1. TiS3 [P21/m, #11]: HSE06+D3 calculated band gap 1.05 eV [observed: band gap = 1.3 eV]
2. AlGaInSb3 [Cc, #9]: HSE06 calculated band gap 1.00 eV
3. Al2RuTi [F-43m, #216]: LDA calculated band gap 0.50 eV
4. MgZn5Se6 [P3m1], on the lattice of MgZn5S6: PBEsol calculated band gap 1.92 eV
5. Zn3CdO4 [P-4m2, #115]: HSE06 calculated band gap 1.81 eV [observed: Zn3CdO4 (alloy, P63mc): band gap = 2.46 eV (film, near-band-edge luminescence)]
6. GaIn2TeSe2 [P3m1, #156], +1.6% uniaxial deformation along [11-20], cell otherwise fixed: HSE06+D3(BJ) calculated band gap 0.71 eV
7. Al3Ni [C2/m, #12], +1% [100] uniaxial strain: LDA calculated band gap 0.00 eV [observed: unstrained Al3Ni (Pnma): band gap = 0 eV (metallic, no gap)]
8. In7PAs6 [R3m, #160]: rev-vdW-DF2 calculated band gap 0.00 eV
9. β-NaFeO2-type MgSiN2, +0.75% isotropic strain within the (100) plane: HSE06 calculated band gap 5.46 eV [observed: unstrained MgSiN2 (Pna21): band gap = 5.6 eV (X-ray emission and absorption)]
10. Ga4Ni4YLaMg2 [C2/m, #12]: PBEsol calculated band gap 0.00 eV
11. Al2Sr3As4 [C2/c, #15], +1.5% biaxial strain parallel to (100), zero out-of-plane strain: HSE06 calculated band gap 1.85 eV
12. Zn2Pb2CdSe5 [R3m, #160], at the lattice parameters of CdHg2Zn2Se5: HSE06 calculated band gap 1.45 eV
13. GaLiGe [F-43m, #216]: HSE06 calculated band gap 0.42 eV
14. Hf2ZrIr6Pt3 [C2/m], +1.5% biaxial strain in the (001) plane, other dimensions held: HSE06 calculated band gap 0.00 eV
15. Au2Pt4CdMg5 [I4/mmm, #139]: r²SCAN+SOC calculated band gap 0.00 eV
16. Cu2Al2SeS3 [C2], -1% uniaxial strain along [010]: PBEsol calculated band gap 1.51 eV
17. TaVP2 [P-3m1, #164]: HSEsol calculated band gap 0.00 eV
18. AgScSr2F8 [I4/mmm, #139]: HSE06 calculated band gap 5.29 eV
19. AlLiTe2 [P-3m1, #164]: HSE06 calculated band gap 1.14 eV
20. Ga2TaF8 [C2/m, #12]: rVV10 calculated band gap 0.00 eV
21. Zn2Hg2CdTe5 [R3m, #160]: PBEsol (remark: doubtful: the gap is so narrow that the bands may be crossed or inverted) calculated band gap 0.05 eV
22. MgCdZnO3 [Imm2]: PBEsol calculated band gap 0.72 eV
23. MoV2O8 [Cmm2, #35], +2% biaxial strain parallel to (001), zero out-of-plane strain: HSE12 calculated band gap 2.56 eV
24. RhCuAs [F-43m]: HSEsol+SOC calculated band gap 0.00 eV
25. ZrHfY4N6 [C2/m, #12], -3.6% isotropic strain within the (001) plane: HSEsol+SOC calculated band gap 0.00 eV
26. ceria (CeO2), -4.5% isotropic strain within the (110) plane: LDA+U calculated band gap 2.34 eV [observed: unstrained CeO2 (fluorite, Fm-3m): band gap = 3.23 eV (diffuse reflectance)]
27. Au7Ni [Fm-3m, #225]: HSE06 calculated band gap 0.00 eV
28. PdNi2Ge [P4/mmm, #123]: PBEsol calculated band gap 0.00 eV
29. BaPtSn3 [I4mm]: LDA calculated band gap 0.00 eV
30. IrCdF6 [R-3, #148]: HSE06 calculated band gap 2.12 eV
31. Sc8Te7S5 [C2, #5]: GW (G0W0 from r²SCAN) calculated band gap 1.36 eV
32. Al4InPAs4 [R3m, #160], +1% isotropic strain within the (0001) plane: GW (G0W0 from r²SCAN) calculated band gap 1.43 eV